Within hybrid DFT (HSE06), Hf2ZrMoN4 in Pmmm is found to have an E_form of -1.38 eV/atom. Measurements on TiCu (P4/nmm) find a formation enthalpy of -22.25 kJ/mol (calorimetry). orthorhombic TiCu in Pmma was studied in DFT-PBEsol, where its E_form equals -0.09 eV/atom. Within DFT (r2SCAN), antiperovskite Sr3SnO in Pm-3m (remark: doubtful: the gap is so narrow that the bands may be crossed or inverted) is found to have a calculated smallest valence-to-conduction band gap at the same k-point of 0.052 eV. Within DFT (r2SCAN), cubic La3ScS4 in Pm-3m is found to have a density of electronic states g(E) within roughly 0.4 eV on either side of the Fermi level of 0.620 states/eV per atom, a maximum phonon frequency at Γ (simulation cell) of 282.8 1/cm and a mixing energy relative to ScS and LaS in the Fm-3m structure of 118.2 meV/atom. orthorhombic BaYAgS2Se in Cmcm was studied in TASK, where its me* equals 0.77 m_0. Within GAM, Hg4ZnSe2Te3 in R3m is found to have a single-crystal elastic constant C44 of 10.79 GPa, a Poisson's ratio (Hill) of 0.333, a longitudinal acoustic velocity (polycrystalline average) of 2.601 km/s, a shear sound speed (polycrystalline) of 1.303 km/s and a θD from the mean sound velocity of 132.7 K. Within DFT-PBEsol, rhombohedral Cs2K2BeAs2 in R-3m is found to have a bulk modulus B0 of 15 GPa. Within DFT-PBEsol, rhombohedral AuCd2Ga in R3m is found to have an E_form of -0.02 eV/atom.